Compound & Symmetry & Case & lab value & Functional & Remark & Result \\
\hline
TaNb$_{6}$P$_{7}$ & R$\bar{3}$m & - & - & PET-MAD-S 1.6 (machine-learned potential) & - & arithmetic mean of the Voigt and Reuss shear moduli 57.03 GPa; VRH Young's modulus 151.2 GPa; stiffness matrix element C11 225.6 GPa; stiffness matrix element C12 99.95 GPa; stiffness matrix element C13 112.6 GPa; stiffness matrix element C33 197.7 GPa \\
Sr$_{2}$ScNbO$_{6}$ & Amm2 & - & - & MACE-MPA-0 (machine-learned potential) & - & arithmetic mean of the Voigt and Reuss shear moduli 58.82 GPa; VRH Young's modulus 152.2 GPa; ν$_{H}$ 0.294; polycrystalline longitudinal sound velocity 6.432 km/s; transverse acoustic velocity v$_{T}$ in polycrystalline form 3.476 km/s; θ$_{D}$ from elastic constants 479.7 K \\
NbMoN$_{2}$ & P$\bar{6}$ & - & - & SevenNet-l3i5 (machine-learned potential) & - & arithmetic mean of the Voigt and Reuss shear moduli 68.35 GPa; VRH Young's modulus 191.4 GPa; stiffness matrix element C11 399.8 GPa; stiffness matrix element C12 332.6 GPa; stiffness matrix element C13 240.6 GPa; stiffness matrix element C33 457.1 GPa \\
niobium phosphide & I4$_{1}$md & - & C11 350 GPa (tetragonal non-centrosymmetric, single crystal, 77 K, ultrasound pulse-echo), C33 280 GPa (tetragonal, 1.8 K, ultrasound pulse-echo with density) & DFT (PBE) & doubtful & arithmetic mean of the Voigt and Reuss shear moduli 101.4 GPa; VRH Young's modulus 257.8 GPa; stiffness matrix element C11 317.8 GPa; stiffness matrix element C12 162.6 GPa; stiffness matrix element C13 120.5 GPa; stiffness matrix element C33 263.2 GPa \\
beta-tin nitride & P6$_{3}$/m & - & Sn3N4 (γ, spinel, Fd-3m): shear modulus 64 GPa (nanoindentation) & DFT-LDA & - & arithmetic mean of the Voigt and Reuss shear moduli 31.95 GPa; VRH Young's modulus 88.08 GPa; stiffness matrix element C11 148.4 GPa; stiffness matrix element C12 114.2 GPa; stiffness matrix element C13 76.01 GPa \\
SnGe & Pmma & - & - & DFT (PBE) & - & arithmetic mean of the Voigt and Reuss shear moduli 26.01 GPa; VRH Young's modulus 65.48 GPa; ν$_{H}$ 0.259; empirical Vickers hardness estimate 3.928 GPa; polycrystalline longitudinal sound velocity 3.883 km/s; transverse acoustic velocity v$_{T}$ in polycrystalline form 2.216 km/s \\
Sc$_{2}$InGaS$_{6}$ & P$\bar{6}$m2 & - & - & MACE-MPA-0 (machine-learned potential) & - & arithmetic mean of the Voigt and Reuss shear moduli 20.54 GPa; VRH Young's modulus 56.60 GPa; stiffness matrix element C11 102.0 GPa; stiffness matrix element C12 77.57 GPa; stiffness matrix element C13 57.52 GPa; stiffness matrix element C33 108.2 GPa \\
MgSn$_{5}$O$_{6}$ & P4mm & - & - & SevenNet-0+D3(BJ) (machine-learned potential) & - & arithmetic mean of the Voigt and Reuss shear moduli 11.85 GPa; VRH Young's modulus 30.67 GPa; stiffness matrix element C11 82.98 GPa; stiffness matrix element C12 67.06 GPa; stiffness matrix element C13 2.52 GPa; stiffness matrix element C33 15.40 GPa \\
Zn$_{2}$PbGeO$_{6}$ & R3 & - & - & SevenNet-l3i5 (machine-learned potential) & - & arithmetic mean of the Voigt and Reuss shear moduli 59.91 GPa; VRH Young's modulus 159.8 GPa; stiffness matrix element C11 269.6 GPa; stiffness matrix element C12 139.0 GPa; stiffness matrix element C13 103.2 GPa; stiffness matrix element C33 223.7 GPa \\
WHfSi$_{2}$O$_{8}$ & Pm & - & - & CHGNet 0.3.0 (machine-learned potential) & - & arithmetic mean of the Voigt and Reuss shear moduli 78.09 GPa; VRH Young's modulus 209.1 GPa; ν$_{H}$ 0.339; polycrystalline longitudinal sound velocity 6.570 km/s; transverse acoustic velocity v$_{T}$ in polycrystalline form 3.242 km/s; θ$_{D}$ from elastic constants 500.0 K \\
Ge$_{3}$Si$_{3}$N$_{8}$ & R3 & - & - & PET-MAD-S 1.6 (machine-learned potential) & - & arithmetic mean of the Voigt and Reuss shear moduli 133.1 GPa; VRH Young's modulus 337.8 GPa; stiffness matrix element C11 458.3 GPa; stiffness matrix element C12 153.7 GPa; stiffness matrix element C13 117.0 GPa; stiffness matrix element C33 503.7 GPa \\
Li$_{4}$Ag$_{2}$ZnSn & R3m & - & - & MACE-MPA-0 (machine-learned potential) & - & arithmetic mean of the Voigt and Reuss shear moduli 20.65 GPa; VRH Young's modulus 53.12 GPa; stiffness matrix element C11 84.74 GPa; stiffness matrix element C12 26.36 GPa; stiffness matrix element C13 15.08 GPa; stiffness matrix element C33 90.81 GPa \\
MoZrN$_{2}$ & P6$_{3}$/mmc & - & - & MACE-MPA-0 (machine-learned potential) & - & arithmetic mean of the Voigt and Reuss shear moduli 131.9 GPa; VRH Young's modulus 349.1 GPa; stiffness matrix element C11 506.3 GPa; stiffness matrix element C12 229.6 GPa; stiffness matrix element C13 234.6 GPa; stiffness matrix element C33 560.5 GPa \\
AlGa2N3 & Imm2 & - & - & MACE-MPA-0+D3(BJ) (machine-learned potential) & - & arithmetic mean of the Voigt and Reuss shear moduli 102.8 GPa; VRH Young's modulus 257.0 GPa; ν$_{H}$ 0.250; empirical Vickers hardness estimate 15.53 GPa; polycrystalline longitudinal sound velocity 7.694 km/s; transverse acoustic velocity v$_{T}$ in polycrystalline form 4.442 km/s \\
CrMoO6 & P4/mmm & - & - & PET-OMAD-S (machine-learned potential) & - & arithmetic mean of the Voigt and Reuss shear moduli 115.9 GPa; VRH Young's modulus 293.7 GPa; stiffness matrix element C11 526.9 GPa; stiffness matrix element C12 48.94 GPa; stiffness matrix element C13 50.35 GPa; stiffness matrix element C33 541.3 GPa \\
Si7Ge & P-43m & - & - & GFN1-xTB (tight binding) & - & arithmetic mean of the Voigt and Reuss shear moduli 44.85 GPa; VRH Young's modulus 113.8 GPa; stiffness matrix element C11 126.1 GPa; stiffness matrix element C12 59.97 GPa; stiffness matrix element C44 55.02 GPa \\
Hg$_{6}$SSe$_{2}$Te$_{3}$ & P3m1 & - & - & Stillinger-Weber (force field) & - & arithmetic mean of the Voigt and Reuss shear moduli 16.29 GPa; VRH Young's modulus 43.90 GPa; stiffness matrix element C11 71.04 GPa; stiffness matrix element C12 37.39 GPa; stiffness matrix element C13 34.95 GPa; stiffness matrix element C33 75.84 GPa \\
indium phosphide & - & - & shear modulus 34.3 GPa (isotropic average of measured elastic constants), Young's modulus 92 GPa (zincblende, single crystal, 300 K, any direction within (111) plane, derived from measured elastic constants, ultrasound velocity), C11 102.2 GPa (zinc-blende, single crystal, 298 K, average of three measurements, ultrasound velocity), C12 57.6 GPa (cubic ZnS structure), C44 46 GPa, Poisson's ratio 0.36 & GFN1-xTB (tight binding) & - & arithmetic mean of the Voigt and Reuss shear moduli 25.98 GPa; VRH Young's modulus 69.12 GPa; stiffness matrix element C11 91.32 GPa; stiffness matrix element C12 56.22 GPa; stiffness matrix element C44 33.79 GPa; ν$_{H}$ 0.330 \\
SnSi$_{3}$ & P$\bar{4}$m2 & - & - & r2SCAN meta-GGA & - & arithmetic mean of the Voigt and Reuss shear moduli 52.53 GPa; VRH Young's modulus 128.7 GPa; stiffness matrix element C11 155.7 GPa; stiffness matrix element C12 26.69 GPa; stiffness matrix element C13 51.42 GPa \\
NiAs-type titanium arsenide & - & NiAs-type starting geometry & - & PET-OMat-S (machine-learned potential) & - & arithmetic mean of the Voigt and Reuss shear moduli 53.65 GPa; VRH Young's modulus 138.8 GPa; stiffness matrix element C11 157.4 GPa; stiffness matrix element C12 61.40 GPa; stiffness matrix element C13 108.3 GPa; stiffness matrix element C33 161.0 GPa \\
lanthanum arsenide & P6$_{3}$/mmc & NiAs-type starting geometry & - & PBE+D3 & - & arithmetic mean of the Voigt and Reuss shear moduli 34.98 GPa; VRH Young's modulus 88.89 GPa; E − E$_{rocksalt}$ 210.4 meV atom⁻¹ \\
titanium dioxide & P4$_{2}$/mnm & at the lattice parameters of SnO$_{2}$ & unstrained TiO2 (P42/mnm): C11 269 GPa; unstrained TiO2 (rutile, P42/mnm): shear modulus 111 GPa, Young's modulus 283 GPa (ceramic), C12 177.96 GPa (single crystal, 298 K), C13 149 GPa (single crystal, 293 K), C33 483.95 GPa (single crystal, 298 K) & MACE-MPA-0 (machine-learned potential) & - & arithmetic mean of the Voigt and Reuss shear moduli 63.97 GPa; VRH Young's modulus 153.5 GPa; stiffness matrix element C11 123.9 GPa; stiffness matrix element C12 25.19 GPa; stiffness matrix element C13 82.00 GPa; stiffness matrix element C33 240.9 GPa \\
In$_{2}$BAlAs$_{4}$ & P3m1 & - & - & PET-OMat-S (machine-learned potential) & - & arithmetic mean of the Voigt and Reuss shear moduli 27.49 GPa; VRH Young's modulus 71.66 GPa; stiffness matrix element C11 88.26 GPa; stiffness matrix element C12 42.91 GPa; stiffness matrix element C13 38.08 GPa; stiffness matrix element C33 140.8 GPa \\
Ti3AlO6 & R3 & - & - & SevenNet-l3i5 (machine-learned potential) & - & arithmetic mean of the Voigt and Reuss shear moduli 62.22 GPa; VRH Young's modulus 169.2 GPa; stiffness matrix element C11 304.4 GPa; stiffness matrix element C12 174.3 GPa; stiffness matrix element C13 151.0 GPa; stiffness matrix element C33 261.1 GPa \\
TaNbC2 & P-3m1 & - & - & SevenNet-l3i5 (machine-learned potential) & - & arithmetic mean of the Voigt and Reuss shear moduli 131.6 GPa; VRH Young's modulus 339.4 GPa; stiffness matrix element C11 437.4 GPa; stiffness matrix element C12 144.8 GPa; stiffness matrix element C13 173.7 GPa; stiffness matrix element C33 588.4 GPa \\
HfSiC2 & P63mc & - & - & DFT (PBE) & - & arithmetic mean of the Voigt and Reuss shear moduli 36.19 GPa; VRH Young's modulus 101.1 GPa; stiffness matrix element C11 249.4 GPa; stiffness matrix element C12 124.8 GPa; stiffness matrix element C13 92.36 GPa \\
3C-aluminum nitride & - & - & AlN (P63mc): shear modulus 131 GPa (ceramic, average over several tests, plate impact tests), Young's modulus 350 GPa (typical value), Poisson's ratio 0.25 (ceramic, 298 K) & PET-MAD-S 1.6 (machine-learned potential) & - & arithmetic mean of the Voigt and Reuss shear moduli 132.3 GPa; VRH Young's modulus 322.6 GPa; stiffness matrix element C11 292.0 GPa; stiffness matrix element C12 141.5 GPa; stiffness matrix element C44 192.9 GPa; ν$_{H}$ 0.220 \\
Ta$_{2}$TiIrO$_{8}$ & Imm2 & - & - & PET-OMat-S (machine-learned potential) & - & arithmetic mean of the Voigt and Reuss shear moduli 89.65 GPa; VRH Young's modulus 237.1 GPa \\
KCuF$_{2}$ & P4/mmm & - & - & SevenNet-l3i5 (machine-learned potential) & - & arithmetic mean of the Voigt and Reuss shear moduli 16.11 GPa; VRH Young's modulus 42.97 GPa; stiffness matrix element C11 62.03 GPa; stiffness matrix element C12 44.53 GPa; stiffness matrix element C13 23.91 GPa; stiffness matrix element C33 78.10 GPa \\
Li$_{3}$CaMnAs$_{3}$ & R$\bar{3}$ & - & - & PET-OMat-S (machine-learned potential) & - & arithmetic mean of the Voigt and Reuss shear moduli 20.85 GPa; VRH Young's modulus 53.59 GPa; stiffness matrix element C11 63.99 GPa; stiffness matrix element C12 30.03 GPa; stiffness matrix element C13 28.14 GPa; stiffness matrix element C33 73.49 GPa \\
AgCuGeS$_{3}$ & Cm & - & - & DFT (PBE) & - & arithmetic mean of the Voigt and Reuss shear moduli 22.38 GPa; VRH Young's modulus 59.77 GPa \\
AgCuS & Cmcm & - & - & PBEsol+D3 & doubtful: it relaxed to a cell whose proportions differ from the given one's by over 8% & arithmetic mean of the Voigt and Reuss shear moduli 20.19 GPa; VRH Young's modulus 55.03 GPa; ν$_{H}$ 0.363; polycrystalline longitudinal sound velocity 3.704 km/s; transverse acoustic velocity v$_{T}$ in polycrystalline form 1.717 km/s \\